DFT results

r2SCAN run on In3Te2 [R-3m] finished: electron-phonon resistivity at 300 K = 31.8 micro-ohm cm
r²SCAN+rVV10 run on Mg2HgS3 [Fdd2] finished: maximum electromechanical coupling coefficient k_t² = 2.7 %, largest d33 over all crystal orientations = 8.6 pC/N, piezoelectric coefficient e33 along the direction of its maximum = 0.47 C/m2, maximum effective transverse piezoelectric coefficient e31,f = 0.44 C/m2, maximum longitudinal piezoelectric voltage coefficient = 99.3 mV m/N, (e31,f²/ε)_max = 2.3 GPa
r2SCAN run on Ti2GeH [I4/mcm], (112) facet finished: specific surface energy = 1.92 J/m²
r²SCAN+rVV10 run on ZrW7 [P4/mmm], (113) facet finished: workfunction = 4.41 eV
r2SCAN run on HoFeRu [Imma] (remark: 4f moments left out) finished: magnetization M = 0.91 μB/atom
r²SCAN+rVV10 run on Zr8C4N3 [P4332] finished: incompressibility = 218 GPa
HSE06 run on Mg3CdS4 [P-43m] finished: computed direct gap Eg^dir = 3.77 eV
r²SCAN+rVV10 run on Na2MgSnS4 [C2] (remark: without LO-TO splitting) finished: ω_max(Γ) = 386 cm^-1
LDA run on δ-AuSn [P63/mmc] finished: formation energy per atom = -0.20 eV atom⁻¹; vs experiment: formation enthalpy = -30.1 kJ/mol, or -0.156 eV/atom (NiAs type, 298 K)
r2SCAN run on CaAg2GeS4 [P-42m], temperature: 600, carriers: electrons, doping: 19 finished: P-wave modulus (AMSET input) = 66 GPa
r2SCAN run on glaserite-type Tl2MoO4 [P-3m1] finished: atomic volume = 19.8 Å³ per atom; vs experiment: volume = 19.68 Å³/atom (350 K, diffraction)
r²SCAN with the gap of HSE06, with independent particles run on Ti3SnO8 [P2] finished: largest principal refractive index in the long-wavelength limit = 2.33, Wemple–DiDomenico oscillator energy = 7.1 eV